With GGA-PBEsol, we obtain for InKTe2 [I4/mcm, no. 140] (in the TlInTe2 lattice) a computed minimum direct band gap of 1.125 eV.

Experimentally, ClK (Fm-3m) has a shear modulus of 10.5 GPa (rocksalt), a Young's modulus of 25 GPa (cubic, 293 K, polycrystal average from single-crystal data), a C11 of 40.95 GPa (sylvite, single crystal, 298 K), a C12 of 7 GPa (single crystal, ultrasonic) and a C44 of 6.3 GPa (cubic, single crystal). With r²SCAN+rVV10, we obtain for sylvite (ClK) a Hill shear modulus of 10.98 GPa, an isotropic Young's modulus in the Voigt–Reuss–Hill (VRH) scheme of 27.99 GPa, an elastic tensor component C11 of 52.67 GPa, an elastic tensor component C12 of 4.70 GPa and an elastic tensor component C44 of 6.11 GPa.

With GGA-PBE, we obtain for BiBrIn2 [Imm2, no. 44] ((001)-plane biaxial strain: +1.5%) a near-Fermi-level density of states (DOS, window half-width ≈ 0.2 eV) of 0.328 states/eV per atom and a Fermi-surface average of vF of 6.459 10⁵ m/s.

Calculations on WReS2Se2 [P3m1] with PBE+D3(BJ) yield a near-Fermi-level density of states (DOS, window half-width ≈ 0.2 eV) of 0.487 states/eV per atom.

Calculations on BNi6Pb2 [P-62m, no. 189] with GGA-PBE yield a computed energy band gap of 0.00 eV.

With r²SCAN+D3(BJ), we obtain for LiGa2 [Fm-3m] a cell volume per atom of 16.7 Å³ per atom.

With GGA-PBE, we obtain for BiScO3 [R3m] (remark: doubtful: it includes the strain energy of another functional's geometry) an E_f of -2.33 eV/atom.

Calculations on romarchite (OSn) ((001)-plane biaxial strain: +0.5%) with LDA yield a min. optical phonon freq. at Γ (imag. as negative) of 113.1 1/cm.

Calculations on NbReS2Se2 [Cm, no. 8] with PBE+D3(BJ) yield an E_f of -0.85 eV/atom.

Experimentally, MoN (P63mc) has a volume of 10.01 Å³/atom (diffraction). With LAK, we obtain for WC-type MoN a cell volume per atom of 10.4 Å³ per atom.

With GGA-PBEsol, we obtain for Co2NiPd3Si3 [Pm, no. 6] (in the Pd3Pt2NiSi3 lattice) a net magnetization of 0.16 Bohr magnetons per atom.

With LDA, we obtain for HgTe2Zn [R3m, no. 160] (in the CdZnTe2 lattice) an incompressibility of 51 GPa.

Measurements on unstrained S2Ti (C6, P-3m1) find an optical gap of 0.7 eV (298 K, Ti1+xS2, x near 0). Calculations on S2Ti [P-3m1, no. 164] (in the TiSe2 lattice) with HSE yield a computed energy band gap of 0.86 eV.

With GGA-PBE, we obtain for C2HfVW [R3m, no. 160] a computed energy band gap of 0.00 eV.

With PET-OMAD-S (machine-learned potential), we obtain for NiTa [P4/nmm, no. 129] (P = 7.5 GPa) a cell volume per atom of 13.6 Å³ per atom.

As measured, unstrained Cl4Cs6O (R-3c) has a volume of 38.18 Å³/atom (diffraction). Calculations on Cl4Cs6O [R-3c, no. 167] ((0001)-plane biaxial strain: +1%) with GGA-PBE yield a cell volume per atom of 41.4 Å³ per atom.

With HSEsol, we obtain for Al2AsP [P3m1, no. 156] (uniaxial strain ε = +1.5% along [11-20]) a computed minimum direct band gap of 2.822 eV.

With MACE-MPA-0 (machine-learned potential), we obtain for Sn2Pb3Si3 [P3m1] a cell volume per atom of 31.3 Å³ per atom.

With MACE-MPA-0 (machine-learned potential), we obtain for Pb2Ge2SeTe3 [Pmmm] (remark: without LO-TO splitting) an ω_max(Γ) of 153 1/cm.

Calculations on Al5CoCu [Cm, no. 8] with SevenNet-l3i5 (machine-learned potential) yield a min. optical phonon freq. at Γ (imag. as negative) of 113.5 1/cm.

With r²SCAN+rVV10, we obtain for Al3PAs2 [I-4m2] an elastic tensor component C33 of 124.5 GPa, an elastic tensor component C44 of 60.68 GPa, an isotropic Poisson ratio (VRH) of 0.262, a Vickers hardness (empirical model) of 7.065 GPa, a longitudinal wave speed cL in a polycrystal of 6.627 km/s and a shear sound speed (polycrystalline) of 3.762 km/s.

Calculations on Ba2O6SnZr [P4/mmm, no. 123] ((110)-plane biaxial strain: +3.6%) with GGA-PBEsol yield a conduction-band effective mass of 0.39 m_e.

Calculations on TiNiSi2 [P4/mmm] (-1.5% biaxial strain in the (110) plane) with GGA-PBEsol yield a cell volume per atom of 12.2 Å³ per atom.

Calculations on a 2D sheet of Sb2Te3 with GGA-PBE yield an ionisation energy of 4.91 eV.